DFT results

Sb2SrTl2 [R-3m] by LDA (remark: doubtful: it includes the strain energy of another functional's geometry) -> E_form -0.3 eV atom⁻¹
3R β-CCuNS by r²SCAN (remark: doubtful: two programs disagree under PBEsol) -> average lattice thermal conductivity at room temperature 3.192 W/m-K, κ_lat ⊥ c at room temperature 2.460 W/m-K, lattice thermal conductivity parallel to c (300 K) 4.655 W/m-K, isotopically pure lattice thermal conductivity κ_pure at room temperature, averaged over x, y and z 3.200 W/m-K
Bi3InSe6 [R3m] by rVV10 -> volume per atom 29 A^3/atom
Co3Fe5 [R32] by r²SCAN -> softest optical mode frequency at q = 0 (negative if unstable) 140.5 cm⁻¹
roquesite (copper indium sulfide), -2% biaxial strain parallel to (100) by PET-MAD-S 1.6 (machine-learned potential) -> strain energy Es 3.054 meV/atom, ⟨σ∥⟩ (tension positive) -1.221 GPa
KP2Pd2 [I4/mmm] by HISS -> near-Fermi-level density of states (DOS, window half-width ≈ 0.2 eV) 0.295 states/eV per atom
GeSi [P4322], -1.2% [001] uniaxial strain by r²SCAN -> strain energy Es 1.206 meV/atom, uniaxial stress (tension positive) -1.429 GPa
In2N3Sc [P3m1] by PET-MAD-S 1.6 (machine-learned potential) -> VRH shear modulus G 51.16 GPa, aggregate Young's modulus Y (VRH) 136.3 GPa, elastic tensor component C11 225.2 GPa, elastic tensor component C12 100.9 GPa, elastic tensor component C13 80.83 GPa, elastic tensor component C33 242.3 GPa
AlAs2Ga2InN2 [Pm], at a pressure of 6 GPa by HSE06 -> computed band gap Eg 0.0 eV
AsKLiNa [R3m] by PET-OMat-S (machine-learned potential) -> VRH shear modulus G 11.20 GPa, aggregate Young's modulus Y (VRH) 27.05 GPa, elastic tensor component C11 47.94 GPa, elastic tensor component C12 9.87 GPa, elastic tensor component C13 1.96 GPa, elastic tensor component C33 24.90 GPa
La2Na2SSe3 [P3m1] by DD-r²SCANH -> computed direct band gap 3.759 eV
ruthenium [R-3m] by r²SCAN -> phonon-limited in-plane resistivity ρab at room temperature 9.643 μΩ-cm, ρc (phonon-limited, 300 K) 20.56 μΩ-cm, electron-phonon coupling constant λ 0.630, average distance an electron travels between collisions at room temperature 5.894 nm; vs lab value: Ru (P63/mmc): electron–phonon coupling constant = 0.38 (by McMillan's formula); Ru (hcp, P63/mmc): resistivity = 5.82 μΩ cm (along c, 300 K); Ru (hexagonal, P63/mmc): resistivity = 7.3 μΩ cm (single crystal, in the basal plane, 298 K)
S5SeSn2Zr [P3m1] by LDA -> computed direct band gap 1.078 eV
Ca2NiRh3 [R-3m] by WC -> near-Fermi-level density of states (DOS, window half-width ≈ 0.2 eV) 0.916 states/eV per atom
Ag8Pd [I4/mmm] by r²SCAN-L -> computed band gap Eg 0.0 eV
Be4Te3Se [Amm2], +3% biaxial strain in the (010) plane by HSE06 -> computed direct band gap 2.313 eV, strain energy Es 12.93 meV/atom, ⟨σ∥⟩ (tension positive) 3.045 GPa